Simulation summary

[MACE-MPA-0+D3(BJ) (machine-learned potential)] LiLaO2 (R-3m) (remark: doubtful: the cell is unstable against strain in DFT): C44 = 27.57 GPa, Poisson's ratio (Voigt–Reuss–Hill average) = 0.350, isotropic aggregate V_P = 4.425 km/s, S-wave velocity of the polycrystalline material = 2.124 km/s, Debye temperature (elastic) = 295.1 K
[DFT (LDA)] trigonal Se (P3_221) (remark: doubtful: it relaxed to a cell whose proportions differ from the given one's by over 8%): Voigt–Reuss–Hill shear modulus = 26.31 GPa, Young's modulus E in the Hill approximation = 64.90 GPa, C11 = 54.84 GPa, C12 = 15.59 GPa, C13 = 38.30 GPa; vs measured: shear modulus = 9 GPa, Young's modulus = 23.4 GPa (hexagonal, isotropic average of single-crystal elastic constants, ultrasonics), C11 = 18.7 GPa (hexagonal, single crystal, 300 K), C12 = 7.1 GPa (hexagonal, single crystal, 300 K), C13 = 26.2 GPa (hexagonal, single crystal, 300 K)
[HSEsol] Al6Te2Se3S (P3m1), -2% isotropic strain within the (0001) plane: conduction-band effective mass = 0.46 mₑ
[hybrid DFT (HSE06)] Mg2Ge2SbPAs2 (P1), on the lattice of Mg2Sn2SbPAs2: calculated minimum vertical band gap = 0.780 eV
[DFT (r2SCAN)] Cd3Hg2Se2Te3 (Cm), +1.6% biaxial strain in the (001) plane, other dimensions held: average nearest-neighbor distance = 2.768 Å, d_min(Cd–first shell) = 2.672 Å, longest Cd bond length in the first coordination shell = 2.852 Å
[DFT-PBEsol] Hf2TaSi2Ge (Cmmm): DOS within ~0.2 eV of E_F = 0.460 states/eV per atom
[hybrid DFT (HSE06)] PbZn3SSe3 (Pmm2), uniaxially strained by +1% along [010] (remark: doubtful): directionally averaged hole effective mass (harmonic mean) = 0.670 mₑ
[HSE03] Co3AuIn5Sn3 (Cm): calculated band gap = 0.00 eV
[BLYP] Ba2RuCoO6 (Fm-3m) (remark: doubtful: it includes the strain energy of another functional's geometry): heat of formation = -1.76 eV/atom
[PET-OMAD-S (machine-learned potential)] In3GaAl6As6Sb4 (C2), uniaxially strained by -1% along [100]: strain energy per atom = 0.385 meV per atom, applied uniaxial stress (σ > 0 for tension) = -0.476 GPa
[hybrid DFT (HSE06)] chalcopyrite ZnSiAs2 (I-42d), uniaxially strained by +2.4% along [001]: calculated band gap = 1.92 eV; vs measured: unstrained ZnSiAs2 (I-42d): band gap = 1.74 eV (experimental pseudodirect gap quoted from Landolt-Börnstein)
[vdW-DF-C09] Cd2Zn2SSe3 (P3m1): V/N = 25.1 A^3/atom